Relaxed structures from a DFT study of interstitial As in ZrO2 (P21/c)

They can include metastable forms and reference structures, such as a clean host or a free molecule. Learned potentials proposed many of the starting structures, and made any amorphous part.

A periodic cell (AsO48Zr24, charge -1), relaxed in r2SCAN with forces of up to 0.25 eV/Å left:
73
Lattice="6.0144 -5.2253 -5.2696 6.0144 5.2253 -5.2696 3.4302 0 10.5104" pbc="T T T"
O 8.53 0.883 -7.087
Zr 10.255 -0.266 -6.816
Zr 7.383 -2.865 -6.414
O 9.246 -2.027 -6.343
Zr 7.359 2.432 -6.343
O 10.924 1.302 -5.394
O 6.293 -1.285 -5.161
O 11.6 -1.35 -5.238
O 6.227 4.033 -5.202
O 8.172 -3.597 -4.588
Zr 9.933 -2.528 -4.275
As 9.218 -0.043 -4.321
O 7.872 2.154 -4.332
Zr 6.808 0.208 -3.71
Zr 12.025 0.199 -3.731
O 8.412 -1.417 -3.252
O 5.365 -3.872 -2.747
O 5.307 1.381 -2.727
O 10.629 1.549 -2.658
O 5.875 3.895 -2.576
O 11.036 -1.357 -2.509
O 5.786 -1.33 -2.501
O 7.696 -4.309 -1.837
O 2.467 0.75 -1.829
O 7.677 0.806 -1.846
O 12.833 0.85 -1.799
Zr 9.42 -0.23 -1.572
Zr 14.556 -0.204 -1.576
Zr 4.239 -0.224 -1.528
Zr 6.539 2.405 -1.156
Zr 6.509 -2.822 -1.084
O 8.299 3.447 -0.896
O 3.115 -1.773 -0.844
O 8.196 -1.686 -0.729
O 4.986 1.207 -0.13
O 10.076 1.251 -0.113
O 5.401 -1.276 0.143
O 10.571 -1.274 0.093
O 7.252 -3.507 0.809
O 7.282 1.724 0.786
O 12.393 1.777 0.827
Zr 8.984 -2.391 1.092
Zr 8.984 2.825 1.086
Zr 3.797 -2.301 1.154
Zr 0.903 0.244 1.505
Zr 6.112 0.202 1.531
Zr 11.206 0.232 1.502
O 12.975 -0.816 1.738
O 7.815 -0.889 1.84
O 2.715 -0.73 1.796
O 7.797 4.351 1.779
O 9.644 -3.881 2.495
O 9.627 1.343 2.509
O 4.544 1.357 2.505
O 10.159 -1.34 2.719
O 10.133 3.87 2.711
O 4.998 -1.246 2.772
O 6.85 0.869 3.458
Zr 3.407 -0.178 3.736
Zr 8.586 -0.219 3.73
Zr 5.654 -2.786 4.178
Zr 5.66 2.4 4.153
O 7.408 -1.75 4.423
O 7.392 3.459 4.409
O 9.198 -3.928 5.128
O 4.066 1.28 5.136
O 9.191 1.257 5.146
O 4.551 -1.263 5.374
O 6.379 1.777 6.1
Zr 8.127 -2.41 6.348
Zr 8.131 2.861 6.339
Zr 5.217 0.209 6.764
O 6.971 -0.837 7.008

A periodic cell (AsO48Zr24, atomic moments summing to 0.7 μB), relaxed in r2SCAN with forces of up to 0.54 eV/Å left:
73
Lattice="6.0144 -5.2253 -5.2696 6.0144 5.2253 -5.2696 3.4302 0 10.5104" pbc="T T T"
O 8.624 0.976 -7.137
Zr 10.354 -0.202 -6.835
Zr 7.366 -2.856 -6.369
Zr 7.346 2.434 -6.371
O 9.166 -1.875 -6.162
O 11.087 1.354 -5.441
O 11.508 -1.297 -5.197
O 6.271 3.966 -5.182
O 6.178 -1.351 -5.127
As 8.796 0.119 -4.703
O 8.181 -3.597 -4.545
O 8.075 2.02 -4.375
Zr 9.92 -2.501 -4.193
Zr 12.092 0.227 -3.777
Zr 6.649 0.117 -3.634
O 8.451 -1.334 -3.273
O 5.405 -3.906 -2.782
O 5.251 1.402 -2.69
O 10.534 1.402 -2.745
O 10.972 -1.32 -2.562
O 5.903 3.878 -2.556
O 5.741 -1.379 -2.466
O 7.646 0.813 -1.856
O 7.731 -4.33 -1.842
O 2.487 0.824 -1.835
O 12.832 0.859 -1.847
Zr 14.565 -0.208 -1.571
Zr 4.212 -0.206 -1.491
Zr 9.41 -0.235 -1.54
Zr 6.578 -2.817 -1.12
Zr 6.528 2.397 -1.125
O 8.275 3.458 -0.862
O 3.093 -1.73 -0.826
O 8.24 -1.675 -0.722
O 4.964 1.248 -0.098
O 10.052 1.245 -0.128
O 10.595 -1.267 0.098
O 5.447 -1.232 0.127
O 7.316 -3.493 0.82
O 7.284 1.734 0.794
O 12.376 1.719 0.77
Zr 9.017 -2.389 1.119
Zr 3.908 -2.307 1.118
Zr 9.001 2.828 1.086
Zr 0.951 0.209 1.5
Zr 6.134 0.214 1.536
Zr 11.212 0.214 1.525
O 7.838 -0.876 1.847
O 12.976 -0.851 1.794
O 2.735 -0.796 1.81
O 7.806 4.347 1.78
O 9.653 -3.88 2.502
O 4.552 1.341 2.523
O 9.658 1.343 2.524
O 10.136 3.88 2.717
O 5.02 -1.312 2.753
O 10.17 -1.329 2.761
O 6.857 0.886 3.46
Zr 3.426 -0.209 3.739
Zr 8.558 -0.238 3.759
Zr 5.629 -2.839 4.138
Zr 5.656 2.408 4.153
O 7.347 -1.762 4.42
O 7.379 3.494 4.424
O 9.207 -3.978 5.124
O 4.08 1.279 5.136
O 9.202 1.259 5.166
O 4.557 -1.276 5.37
O 6.389 1.766 6.071
Zr 8.125 2.857 6.345
Zr 8.071 -2.454 6.35
Zr 5.224 0.219 6.758
O 6.965 -0.845 7.026

A periodic cell (AsO48Zr24, atomic moments summing to 0.7 μB), relaxed in r2SCAN with forces of up to 0.36 eV/Å left:
73
Lattice="6.0144 -5.2253 -5.2696 6.0144 5.2253 -5.2696 3.4302 0 10.5104" pbc="T T T"
As 9.232 2.518 -7.33
O 8.435 0.557 -6.981
Zr 10.316 -0.279 -6.778
Zr 7.39 -2.816 -6.398
O 9.187 -1.834 -6.102
O 10.954 1.227 -5.364
O 6.332 -1.256 -5.186
O 11.454 -1.282 -5.144
O 6.174 3.997 -5.096
O 8.144 -3.488 -4.461
O 8.07 1.818 -4.475
Zr 9.863 -2.396 -4.162
Zr 9.843 2.853 -4.159
Zr 6.959 0.229 -3.756
Zr 12.066 0.234 -3.755
O 8.707 -0.829 -3.499
O 5.499 -3.948 -2.797
O 5.39 1.381 -2.727
O 10.478 1.375 -2.748
O 5.928 -1.303 -2.558
O 10.996 -1.329 -2.525
O 5.859 3.865 -2.498
O 2.581 0.966 -1.888
O 7.738 -4.341 -1.804
O 7.704 0.886 -1.827
O 12.8 0.898 -1.848
Zr 4.342 -0.097 -1.563
Zr 9.423 -0.202 -1.539
Zr 14.514 -0.15 -1.546
Zr 6.506 -2.831 -1.133
Zr 6.549 2.417 -1.093
O 8.237 -1.734 -0.854
O 8.265 3.494 -0.79
O 2.889 -1.318 -0.657
O 4.974 1.279 -0.106
O 10.081 1.28 -0.1
O 5.384 -1.282 0.076
O 10.558 -1.255 0.089
O 7.239 -3.46 0.798
O 7.269 1.749 0.836
O 12.47 1.665 0.771
Zr 8.976 -2.398 1.071
Zr 8.98 2.859 1.126
Zr 0.983 0.214 1.525
Zr 6.08 0.214 1.522
Zr 11.193 0.186 1.521
O 7.8 -0.869 1.79
O 12.967 -0.85 1.78
O 7.772 4.385 1.792
O 2.658 -0.917 1.903
O 9.632 -3.858 2.496
O 4.504 1.344 2.507
O 9.607 1.363 2.536
O 10.114 -1.358 2.695
O 5.006 -1.34 2.741
O 10.035 3.966 2.754
O 6.808 0.85 3.451
Zr 8.548 -0.237 3.717
Zr 3.428 -0.212 3.757
Zr 5.649 2.404 4.134
Zr 5.626 -2.819 4.174
Zr 10.501 2.486 4.243
O 7.393 -1.763 4.43
O 7.394 3.463 4.4
O 9.257 -3.926 5.104
O 4.064 1.275 5.143
O 9.103 1.217 5.195
O 4.578 -1.27 5.4
O 6.333 1.82 6.065
Zr 8.201 -2.394 6.32
Zr 8.069 2.838 6.395
Zr 5.21 0.252 6.78
O 7.022 -0.705 6.964
